Computed values

* CsRbNaAs (P63mc), at 1 GPa: DD-r2SCANH calculated band gap 1.3 eV
* Au4AgSb (Cmmm): HSE06 (remark: doubtful: the k-mesh, or the interpolation on it, may be too coarse) D(E) averaged from about 0.2 eV below to about 0.2 eV above E_F 0.239 states/eV per atom
* Fe6SnSi (P4/mmm), +2.4% uniaxial strain along [110]: PBEsol cell volume per atom 12 Å³ per atom
* SeTe (C2/m): r2SCAN+D4 cell volume per atom 30 Å³ per atom
* CaB2S4 (I4/m): r2SCAN (remark: doubtful) electron effective mass m* 1.69 m0
* MnIr2Al3 (P4/mmm), (110)-plane biaxial strain: -3.6%, cell clamped out of plane: PBEsol+DMFT calculated band gap 0.0 eV
* Sr2CaNP (Imma): BLYP+D3 electron effective mass m* 0.22 m0
* Mg3Cd2S5 (R3m): HSE06 calculated band gap 2.7 eV
* ZrCu2Pb (P63/mmc): LAK D(E) averaged from about 0.2 eV below to about 0.2 eV above E_F 0.246 states/eV per atom
* CaLaAuGa (P4/nmm): PET-OMat-S (machine-learned potential) cell volume per atom 26 Å³ per atom
* PbSrSc4O8 (P-31m): MACE-MPA-0 (machine-learned potential) cell volume per atom 17 Å³ per atom
* FePdAs (P4/nmm), with the lattice vectors of FePdP: r2SCAN-L D(E) averaged from about 0.2 eV below to about 0.2 eV above E_F 0.695 states/eV per atom, spin polarization near the Fermi level -74.97 %, maximum atom-resolved spin moment 1.134 μB
* USb2 (P4/nmm), +1.5% axial strain in the [110] direction: r2SCAN D(E) averaged from about 0.4 eV below to about 0.4 eV above E_F 0.819 states/eV per atom, maximum atom-resolved spin moment 2.102 μB [lab value: unstrained USb2 (P4/nmm): ordered moment 1.9 μB (single crystal, for U, elastic neutron scattering)]
* K2ZrCl4Br2 (I4/m): r2SCAN formation enthalpy -2.1 eV atom⁻¹
* C4H5BrClN3 (P-1): DD-r2SCANH calculated band gap 5.0 eV
* BaCaRuInO6 (F-43m), with the lattice vectors of BaCaRuAlO6: HSE06 ⟨d_NN⟩ 2.047 Å, average nearest-neighbor distance at the 6-coordinate In site 2.004 Å
* In2Al5As6Sb (R3m), -0.75% uniaxial strain along [1-100]: PBEsol strain energy 0.264 meV/atom, uniaxial stress σ (positive in tension) -0.533 GPa
* ZrV2Se4 (Cm): MACE-MPA-0 (machine-learned potential) bulk modulus B 58 GPa
* LuAsSb (P4/nmm): HSE06 cell volume per atom 24 Å³ per atom
* Ta3Cr2 (I4/mmm), (001)-plane biaxial strain: +3.6%, cell clamped out of plane: PBEsol calculated band gap 0.0 eV
* SnMoS4, two-dimensional structure, biaxial in-plane strain ε = +3.2%: optPBE-vdW ionization energy 6.3 eV
* CoNiSn (P-62m): r2SCAN D(E) averaged from about 0.2 eV below to about 0.2 eV above E_F 0.956 states/eV per atom
* Mg3STe2 (Imm2): PET-OMat-S (machine-learned potential) cell volume per atom 30 Å³ per atom
* Cs2NbO3F (I4mm), with the lattice vectors of Rb2NbO3F: vdW-DF2 calculated smallest direct gap 2.443 eV